Compound & Space group & System & Method & Result & lab value \\
\hline
α-NaFeO2-type SrHfN2 & - & -1% biaxial strain in the (0001) plane & r²SCAN & lattice constant a 3.303 Å; unit-cell edge length c 17.78 Å; D_calc 8.724 g/cm3; mean nearest-neighbour distance 2.333 Å; minimum first-shell distance around Sr 2.616 Å; longest Sr bond length in the first coordination shell 2.616 Å & unstrained SrHfN2 (R-3m): a = 3.345, c = 17.678 Å (powder X-ray diffraction) \\
Bi2 Mg4 O1 & I4/mmm, no. 139 & - & HSE06 & lattice constant a 4.411 Å; unit-cell edge length c 14.56 Å; D_calc 6.225 g/cm3; mean nearest-neighbour distance 2.411 Å & - \\
Nb2 Pd1 & I4/mcm, no. 140 & -0.8% biaxial strain in the (001) plane & r²SCAN & lattice constant a 6.322 Å; unit-cell edge length c 5.183 Å; D_calc 9.371 g/cm3; mean nearest-neighbour distance 2.648 Å; minimum first-shell distance around Pd 2.591 Å; longest Pd bond length in the first coordination shell 2.735 Å & - \\
Cu3 Sn1 & P63/mmc, no. 194 & - & r²SCAN & lattice constant a 5.537 Å; unit-cell edge length c 4.238 Å; D_calc 9.129 g/cm3; mean nearest-neighbour distance 2.610 Å; minimum first-shell distance around Sn 2.724 Å; longest Sn bond length in the first coordination shell 2.771 Å & Cu3 Sn1 (orthorhombic Cu3Ti type, Pmmn): density = 8.9 g/cm³ \\
CuPt-ordered In0.5Al0.5P & - & - & r²SCAN & lattice constant a 4.017 Å; unit-cell edge length c 19.73 Å; D_calc 3.681 g/cm3; mean nearest-neighbour distance 2.410 Å; minimum first-shell distance around In 2.507 Å; longest In bond length in the first coordination shell 2.558 Å & - \\
Al2 B1 In1 N4 & P-42m, no. 111 & +1% biaxial strain in the (001) plane & r²SCAN & lattice constant a 4.425 Å; unit-cell edge length c 4.230 Å; D_calc 4.724 g/cm3; mean nearest-neighbour distance 1.784 Å; minimum first-shell distance around B 1.669 Å; longest B bond length in the first coordination shell 1.669 Å & - \\
CdZn4S4Te & R3m & - & r²SCAN & lattice constant a 3.977 Å; unit-cell edge length c 49.08 Å; D_calc 4.666 g/cm3; mean nearest-neighbour distance 2.382 Å & - \\
TiPt2Se4Te2 & P-3m1 & +2% uniaxial strain along [11-20] & r²SCAN+D3(BJ) & lattice constant a 3.793 Å; unit-cell edge length c 16.44 Å; D_calc 8.079 g/cm3; mean nearest-neighbour distance 2.580 Å; minimum first-shell distance around Pt 2.544 Å; longest Pt bond length in the first coordination shell 2.632 Å & - \\
Ga3Al2AsSb4 & Imm2 & -0.75% uniaxial strain along [010] & HSE06 & lattice constant a 4.285 Å; lattice constant b 4.256 Å; unit-cell edge length c 30.36 Å; D_calc 4.949 g/cm3; mean nearest-neighbour distance 2.607 Å; minimum first-shell distance around As 2.523 Å & - \\
In3Ga4SbAs6 & Cm & - & r²SCAN & lattice constant a 18.32 Å; lattice constant b 4.179 Å; unit-cell edge length c 10.22 Å; D_calc 5.465 g/cm3; mean nearest-neighbour distance 2.514 Å; angle between the a and c axes of the conventional cell 111.9 ° & - \\
ordered Cd0.2Zn0.8S0.6Te0.4 & R3m, no. 160 & at 1 GPa & HSE06 & lattice constant a 4.083 Å; unit-cell edge length c 50.18 Å; D_calc 4.987 g/cm3; mean nearest-neighbour distance 2.410 Å; minimum first-shell distance around Te 2.576 Å; longest Te bond length in the first coordination shell 2.800 Å & - \\
V4SiSe8 & F-43m & - & PBEsol & lattice constant a 9.965 Å; D_calc 5.798 g/cm3; mean nearest-neighbour distance 2.371 Å & - \\
Bi1 Ca1 & P63/mmc, no. 194 & - & r²SCAN & lattice constant a 4.896 Å; unit-cell edge length c 6.707 Å; D_calc 5.942 g/cm3; mean nearest-neighbour distance 3.286 Å; minimum first-shell distance around Ca 3.286 Å; longest Ca bond length in the first coordination shell 3.286 Å & - \\
15R-silicon carbide & R3m, no. 160 & -0.8% uniaxial strain along [11-20] & HSE06 & lattice constant a 3.071 Å; unit-cell edge length c 37.73 Å; D_calc 3.257 g/cm3; mean nearest-neighbour distance 1.875 Å; minimum first-shell distance around C 1.874 Å; longest C bond length in the first coordination shell 1.890 Å & unstrained SiC (15R, R3m): a = 3.073, c = 37.7 Å (hexagonal axes), density = 3.21 g/cm³ \\
SrCu2O2 & I41/amd & - & HSE06 & lattice constant a 5.498 Å; unit-cell edge length c 9.791 Å; D_calc 5.536 g/cm3; mean nearest-neighbour distance 1.962 Å & a = 5.48, c = 9.82 Å, density = 5.51 g/cm³ (single crystal, direct density measurement) \\
Ca1 F1 H3 K2 & Immm, no. 71 & - & HSE06 & lattice constant a 4.407 Å; lattice constant b 4.424 Å; unit-cell edge length c 14.08 Å; D_calc 1.698 g/cm3; mean nearest-neighbour distance 2.363 Å; minimum first-shell distance around H 2.204 Å & - \\
Ba2 Br2 Hg1 O2 & C2/m, no. 12 & - & HSE06 & lattice constant a 12.19 Å; lattice constant b 4.294 Å; unit-cell edge length c 8.415 Å; D_calc 5.904 g/cm3; mean nearest-neighbour distance 2.577 Å; angle between the a and c axes of the conventional cell 121.6 ° & - \\
Cr1 Mo3 & Pm-3n, no. 223 & - & r²SCAN & lattice constant a 4.909 Å; D_calc 9.538 g/cm3; mean nearest-neighbour distance 2.527 Å & - \\
Fr1 H1 O1 & Cmc21, no. 36 & - & r²SCAN & lattice constant a 4.407 Å; lattice constant b 11.75 Å; unit-cell edge length c 4.619 Å; D_calc 6.663 g/cm3; mean nearest-neighbour distance 1.666 Å & - \\
magnesium orthogermanate & Imma, no. 74 & at 4 GPa & r²SCAN & lattice constant a 5.777 Å; lattice constant b 11.68 Å; unit-cell edge length c 8.303 Å; D_calc 4.392 g/cm3; mean nearest-neighbour distance 1.852 Å; minimum first-shell distance around O 1.748 Å & Mg2GeO4 (orthorhombic, Pnma) at ambient pressure: density = 4.02 g/cm³ \\
Ca1 Hf1 N2 & R-3m, no. 166 & - & r²SCAN & lattice constant a 3.274 Å; unit-cell edge length c 16.76 Å; D_calc 7.894 g/cm3; mean nearest-neighbour distance 2.293 Å & - \\
Fe8B3C & P422 & - & r²SCAN & lattice constant a 5.048 Å; unit-cell edge length c 4.264 Å; D_calc 7.508 g/cm3; mean nearest-neighbour distance 2.141 Å & - \\
Ga3P2As & I-4m2 & -1% biaxial strain in the (001) plane & r²SCAN & lattice constant a 3.866 Å; unit-cell edge length c 16.69 Å; D_calc 4.607 g/cm3; mean nearest-neighbour distance 2.372 Å; minimum first-shell distance around As 2.420 Å; longest As bond length in the first coordination shell 2.420 Å & - \\
B2 Ba1 Mg1 O5 & C2, no. 5 & - & HSE06 & lattice constant a 6.373 Å; lattice constant b 9.223 Å; unit-cell edge length c 4.110 Å; D_calc 3.652 g/cm3; mean nearest-neighbour distance 1.578 Å; angle between the a and c axes of the conventional cell 97.63 ° & - \\
TiNi5 & Cmmm & -3% uniaxial strain along [001] & r²SCAN & lattice constant a 3.570 Å; lattice constant b 10.70 Å; unit-cell edge length c 3.455 Å; D_calc 8.589 g/cm3; mean nearest-neighbour distance 2.463 Å; minimum first-shell distance around Ni 2.453 Å & - \\
Ag3 Ca1 Ga2 & Cmmm, no. 65 & -1% biaxial strain in the (001) plane & r²SCAN & lattice constant a 5.248 Å; lattice constant b 9.653 Å; unit-cell edge length c 4.548 Å; D_calc 7.252 g/cm3; mean nearest-neighbour distance 2.760 Å; minimum first-shell distance around Ag 2.721 Å & - \\
Rh9 Ta2 Zr1 & P-3m1, no. 164 & - & r²SCAN & lattice constant a 5.494 Å; unit-cell edge length c 6.729 Å; D_calc 13.02 g/cm3; mean nearest-neighbour distance 2.720 Å & - \\
B1 Ga3 P4 & R3m, no. 160 & +2% uniaxial strain along [0001] & r²SCAN & lattice constant a 3.692 Å; unit-cell edge length c 37.28 Å; D_calc 3.892 g/cm3; mean nearest-neighbour distance 2.218 Å; minimum first-shell distance around Ga 2.312 Å; longest Ga bond length in the first coordination shell 2.386 Å & - \\
fluorite-type PtSn2 & Fm-3m, no. 225 & -1% biaxial strain in the (111) plane & r²SCAN & lattice constant a 6.471 Å; D_calc 10.61 g/cm3; mean nearest-neighbour distance 2.793 Å; minimum first-shell distance around Pt 2.793 Å; longest Pt bond length in the first coordination shell 2.829 Å; out-of-plane strain ε⊥ for the (111) orientation 1.371 % & unstrained PtSn2 (fluorite type (C1), Fm-3m): a = 6.43 Å (298 K) \\
As1 B1 Ca3 O3 & P63/mmc, no. 194 & - & r²SCAN & lattice constant a 5.083 Å; unit-cell edge length c 12.13 Å; D_calc 3.108 g/cm3; mean nearest-neighbour distance 1.970 Å & - \\
Cu3PS4 & Pmn21 & +0.8% biaxial strain in the (001) plane & r²SCAN & lattice constant a 7.279 Å; lattice constant b 6.341 Å; unit-cell edge length c 6.011 Å; D_calc 4.188 g/cm3; mean nearest-neighbour distance 2.160 Å; minimum first-shell distance around S 2.085 Å & Cu3PS4 (Pmn21): a = 7.282, b = 6.339, c = 6.075 Å (diffraction, on the paper's own axes) \\
CdAl4P4Se & R3m & - & r²SCAN & lattice constant a 3.923 Å; unit-cell edge length c 49.15 Å; D_calc 3.219 g/cm3; mean nearest-neighbour distance 2.396 Å & - \\